Calculated properties

SiSe2 in P42/mnm
functional: MACE-MPA-0 (machine-learned potential)
remark: doubtful: it relaxed to a cell whose proportions differ from the given one's by over 8%
volume: 23.5 Å³ per atom
experiment: SiSe2 (Ibam): volume = 28.25 Å³/atom (diffraction)

TaAs2 in C2/m
functional: DFT (PBEsol)
remark: doubtful: it includes the strain energy of another functional's geometry
energy of formation: -0.49 eV per atom

AuGaTe2 in R-3m
functional: DFT (PBE)
lattice constant a: 4.154 Å
lattice constant c: 20.03 Å
density: 8.683 g/cm³
mean distance to the nearest neighbour: 2.916 Å
shortest distance from Au to its first shell of neighbours: 2.910 Å
longest distance from Au to its first shell of neighbours: 2.910 Å

MnNiSb2S6 in C2
functional: rev-vdW-DF2
density: 4.479 g/cm³
mean distance to the nearest neighbour: 2.365 Å
lattice constant a: 6.364 Å
lattice constant b: 10.78 Å
lattice constant c: 6.332 Å
β of the conventional cell: 110.3 °

SnGeSe2, sheet, +2% uniaxial strain along a shortest lattice vector, other dimensions held
functional: DFT (PBE)
remark: doubtful: the k-points may have missed a band edge, or a crossing of bands
electron affinity: 3.65 eV

GaAlBi2 in P-4m2, uniaxial strain ∥ [001]: +2%
functional: RPBE
lowest optical phonon at the zone centre (negative if imaginary): 38.90 cm⁻¹

B20 MnSi, -1.5% biaxial strain parallel to (001)
functional: DFT (r2SCAN)
calculated band gap: 0.00 eV
experiment: unstrained MnSi (P213): band gap = 0 eV (a metal, no gap)

InAlGa2N3P in Pm, -2% biaxial strain parallel to (001)
functional: DFT (r2SCAN)
lattice constant a: 5.515 Å
lattice constant b: 3.361 Å
lattice constant c: 5.979 Å
density: 5.309 g/cm³
mean distance to the nearest neighbour: 2.000 Å
shortest distance from In to its first shell of neighbours: 2.104 Å

CuCl in P42/ncm
functional: PBE+D3(BJ)
volume: 21.1 Å³ per atom
experiment: CuCl (P63mc): volume = 21.25 Å³/atom (diffraction)

t-HfO2, -1% biaxial strain parallel to (001)
functional: DFT (PBEsol)
remark: doubtful
static permittivity: 45.1
experiment: HfO2 (phase not stated): static permittivity = 25 (gate dielectric)

1T-SnSe2 in P-3m1, -0.75% uniaxial strain along [0001]
functional: PBE+D3(BJ)
volume: 25.5 Å³ per atom
experiment: unstrained SnSe2 (P-3m1): volume = 25.73 Å³/atom (diffraction)

Li2TaPO6 in R3
functional: DFT (PBEsol)
elastic constant C13: 130.5 GPa
elastic constant C33: 354.8 GPa
elastic constant C44: 158.9 GPa
Poisson's ratio (Hill average): 0.206
longitudinal speed of sound in a polycrystal: 7.809 km/s
transverse speed of sound in a polycrystal: 4.754 km/s

MoPt2 in Immm, +2.4% biaxial strain in the (001) plane, other dimensions held
functional: DFT (PBE)
mean distance to the nearest neighbour: 2.761 Å
shortest distance from Pt to its first shell of neighbours: 2.736 Å
longest distance from Pt to its first shell of neighbours: 2.871 Å

Rb4Br3Cl in Pm-3m
functional: DFT (PBE)
energy of formation: -1.88 eV per atom

YIn2AlN4 in I4/mmm
functional: MACE-MPA-0 (machine-learned potential)
shear modulus (Hill average): 93.98 GPa
Young's modulus (Hill average): 239.0 GPa
elastic constant C11: 253.1 GPa
elastic constant C12: 110.7 GPa
elastic constant C13: 133.1 GPa
elastic constant C33: 331.4 GPa

HfTiS2Se2, freestanding sheet, under an in-plane biaxial strain of +1.6%
functional: DFT (r2SCAN)
calculated band gap: 0.55 eV